First-principles data

## hexagonal Nb₂W₃C₂N₃ (space group P6̄m2), (0001) biaxial strain, ε = -1%
MACE-MPA-0 (machine-learned potential) results
average volume per atom: 10.3 Å^3/atom

## monoclinic Cd₅HgS₃Se₃ (space group Cm), (001) biaxial strain, ε = +1%
MACE-MPA-0 (machine-learned potential) results
average volume per atom: 28.6 Å^3/atom

## hexagonal ZnSiN₂ (space group P6̄m2)
PET-MAD-S 1.6 (machine-learned potential) results
average volume per atom: 11.9 Å^3/atom

## orthorhombic CrFeNi₂ (space group Pmmm), (001) biaxial strain, ε = -0.8%
PBE results
average volume per atom: 11.2 Å^3/atom

## triclinic Mg₂Cd₂ZnHgTe₆ (space group P1), ordered C2 structure with 75% unlike-atom pairs
PET-OMAD-S (machine-learned potential) results
average volume per atom: 32.9 Å^3/atom

## monoclinic InGaAl₄N₆ (space group Cm), (100) biaxial strain, ε = +1.6%
PET-OMAD-S+D3(BJ) (machine-learned potential) results
average volume per atom: 11.4 Å^3/atom

## hexagonal TaSiC₂ (space group P6₃mc)
PBE results
average volume per atom: 12.4 Å^3/atom

## trigonal Cu₂CdSiO₄ (space group P3̄m1)
PBE results
average volume per atom: 12.5 Å^3/atom

## cubic Si₄GeC₃ (space group P4̄3m), (110) biaxial strain, ε = -1%
PBE results
average volume per atom: 12.8 Å^3/atom

## La3TaO7 (space group Cmmm), +0.5% biaxial strain in the (001) plane
MACE-MPA-0 (machine-learned potential) results
average volume per atom: 15.7 Å^3/atom

## FeNi2 (space group Cmmm)
MACE-MPA-0 (machine-learned potential) results
average volume per atom: 11.3 Å^3/atom

## rock-salt ZrN (space group Fm-3m)
r2SCAN results
average volume per atom: 12.1 Å^3/atom
experimental value: volume 11.99 Å³/atom (diffraction)

## TaTiSi2 (space group R-3m), -2% biaxial strain in the (0001) plane
PET-OMat-S (machine-learned potential) results
average volume per atom: 16.6 Å^3/atom

## trigonal GeSSe (space group P3m1)
PBE+D3(BJ) results
average volume per atom: 20.8 Å^3/atom

## tetragonal Pb₂HfTiO₆ (space group P4mm), (001) biaxial strain, ε = -1.5%
MACE-MPA-0 (machine-learned potential) results
average volume per atom: 14.0 Å^3/atom

## cubic NiSe (space group Fm3̄m), (001) biaxial strain, ε = +0.5%
PBEsol results
average volume per atom: 14.8 Å^3/atom
experimental value: unstrained NiSe (P63/mmc): volume 15.51 Å³/atom (diffraction)